{"formula": "Sc₂O", "sg": "R3̄m", "xc": "r²SCAN+rVV10", "formation energy from the elements [eV per atom]": -2.09}
{"formula": "MgIn2Te4", "sg": "I-4", "case": "(102) surface, atoms: as cut", "xc": "r²SCAN+rVV10", "ionisation energy I at the semilocal level [eV]": 5.24, "E_vac − E_CBM (semilocal DFT) [eV]": 3.55}
{"formula": "Bi3Te", "sg": "Pmm2", "case": "(001) surface", "xc": "r²SCAN+rVV10", "surface energy σ [J/m²]": 0.31}
{"formula": "SmZrPt₆", "sg": "Fm3̄m", "case": "(111) slab, slab: large", "xc": "DFT-r2SCAN", "OH adsorption energy using the regularized-restored SCAN (r²SCAN) functional [eV]": -0.90, "OOH adsorption energy using the regularized-restored SCAN (r²SCAN) functional [eV]": 2.53, "r²SCAN relative adsorption energy ΔΔE_ads(OH − OOH) [eV]": -3.424}
{"formula": "Sr5Ga6O14", "sg": "P21/c", "case": "Lu on Sr's site", "xc": "the study of a defect (r²SCAN, against HSE06's band edges, with one trapped carrier's self-interaction removed)", "mid-gap defect formation energy in the most favourable chemical-potential limit [eV]": 0.10}
{"formula": "TiAs", "sg": "P6₃/mmc", "xc": "the RPA on formation and cohesion (on r²SCAN's orbitals)", "remark": "from hcp Ti and grey As", "formation energy in the random phase approximation [eV per atom]": -0.97}
{"formula": "Ti₈CN₇", "sg": "Fm3̄m", "case": "neutral V_N defect, N-rich regime", "xc": "DFT-r2SCAN", "formation energy [eV]": 2.59}
{"formula": "L12 Ni₃Pt", "case": "neutral V_Ni defect, Ni-rich regime", "xc": "DFT-r2SCAN", "formation energy [eV]": 1.27}
{"formula": "FeCo₃Ni₃", "sg": "R3m", "xc": "DFT-r2SCAN", "max. atomic moment [μ_B]": 2.88, "saturation magnetization [T]": 1.61, "magnitude of the spin polarization at the Fermi level [%]": 66, "magnetic energy difference ΔE = E_other − E_FM (lowest-energy other order) [meV per magnetic atom]": 11}
{"formula": "W₃₁Cd", "sg": "Fm3̄m", "xc": "DFT (LDA)", "bulk elastic modulus [GPa]": 327}
{"formula": "Zn₂TaN₃", "sg": "Cmc2₁", "case": "start: r²SCAN", "xc": "GW (G0W0 from r²SCAN)", "computed bandgap [eV]": 3.64, "experimental value": "Zn2TaN3 (alloy, P63mc): band gap = 2.4 eV (film, UV-Vis absorption)"}
{"formula": "Zn2GaO2N", "sg": "Cmc21", "case": "(010) surface", "xc": "DFT-r2SCAN", "ionisation energy I at the semilocal level [eV]": 6.03, "E_vac − E_CBM (semilocal DFT) [eV]": 4.62}
{"formula": "Li2TcI6", "sg": "R-3", "xc": "r²SCAN+rVV10", "conduction-band density of states effective mass [m₀]": 5.02, "m*_DOS,h [m₀]": 1.81, "minimum energy separation to the next conduction band for states near the CBM [eV]": 0.01, "m*_e along the lightest axis [m₀]": 2.83, "effective electron mass m_n* in the direction of largest mass [m₀]": 4.11, "energy separation between the CBM and the opposite-spin conduction band edge [eV]": 0.00}
{"formula": "PdBi₃", "sg": "Im3̄", "case": "neutral V_Pd defect, Pd-rich regime", "xc": "DFT-r2SCAN", "formation energy [eV]": 1.16}
{"formula": "Ca7SnV8O16", "sg": "C2", "case": "(10-1) surface", "xc": "DFT-r2SCAN", "surface energy σ [J/m²]": 1.08}
{"formula": "alpha-PbO2-type SnO2", "sg": "Pbcn", "case": "Ni on Sn's site", "xc": "r²SCAN, against HSE06's band edges", "donor depth below E_c [eV]": 2.14, "acceptor CTL w.r.t. VBM [eV]": 2.31, "min(E_T − E_V, E_C − E_T) for the deepest defect level [eV]": 0.99}